DFT results

crystal; symmetry; functional; ΔH_f [eV/atom]; measured
Ta4Cu2O11; P21/c, monoclinic; r2SCAN+U; -2.71; -
LaZn2; P6/mmm; DFT-r2SCAN; -0.37; LaZn2 (Imma): formation enthalpy -101 kJ/mol (give or take 0.061, at 298 K, by solution calorimetry in tin)
Sn4Cu3; R-3m, rhombohedral; DFT-r2SCAN; 0.06; -
Mo5Sc4C9; P-6m2, hexagonal; DFT-r2SCAN; -0.41; -
Zn3GeP2Se2; I-42d, tetragonal; r2SCAN+rVV10; -0.54; -
NbTlO2F2; Amm2, orthorhombic; r2SCAN+rVV10; -2.71; -
LiSiAsTe; Pca21; DFT-r2SCAN; -0.48; -
RaLa4Ti4O15; P-3c1; DFT-r2SCAN; -3.55; -
tetragonal perovskite lead titanate; -; DFT-r2SCAN; -2.54; formation enthalpy -1198.7 kJ/mol (macedonite, 298.15 K)
Sn4Pa; I4/m, tetragonal; DFT-r2SCAN; -0.08; -
Zn2BeNi3; P4/mmm, tetragonal; DFT-r2SCAN; -0.32; -
AlPd3Y4; Pmm2, orthorhombic; DFT-r2SCAN; -0.80; -
Nb4BiNaO4F16; C2, monoclinic; r2SCANh; -3.15; -
Pb8NiSi6O21; R-3c; DFT-r2SCAN; -2.19; -
Pt17Co12; I-43m, cubic; DFT-r2SCAN; -0.08; -
Hg3As4O8; P21/c, monoclinic; r2SCAN+rVV10; -0.99; -
K2Hf3O8; C2/m, monoclinic; DFT-HSE06; -2.85; -
BaMo3S6; Amm2; DFT-r2SCAN; -1.08; -
Lu2Si2O7 (lutetium pyrosilicate); P41212, tetragonal; DFT-HSE06; -3.33; -
Al2HfO5; Cmcm; DFT-r2SCAN; -3.42; -
AlTiCl6; P-31m; r2SCAN+U+rVV10; -1.78; -
Ir3Ru2Mg; P-6m2, hexagonal; DFT-r2SCAN; -0.09; -
TaNiGe; Pnma; DFT-r2SCAN; -0.45; -
MgO2 (magnesium peroxide); I4/mcm, tetragonal; DFT-r2SCAN; -1.65; MgO2 (Pa-3): formation enthalpy -622 kJ/mol (298 K)
K6MgAu8; Immm; r2SCAN+rVV10; -0.30; -
Be2LaB3O8; Cc, monoclinic; r2SCAN+rVV10; -2.97; -
HfMo2O8 (hafnium molybdate); P-3m1, trigonal; DFT-r2SCAN; -2.55; -
MgGa2O4 (magnesium gallate); P213, cubic; DFT-r2SCAN; -2.37; -
PdFe2; P4/mmm, tetragonal; DFT-r2SCAN; -0.08; -
Bi2Al9CaSb7Te; R3m, rhombohedral; DFT-r2SCAN; -0.35; -
ZnScSb; P4/nmm, tetragonal; r2SCAN+rVV10; -0.50; -
Ga4As3P; P-43m; DFT-HSE06; -0.46; -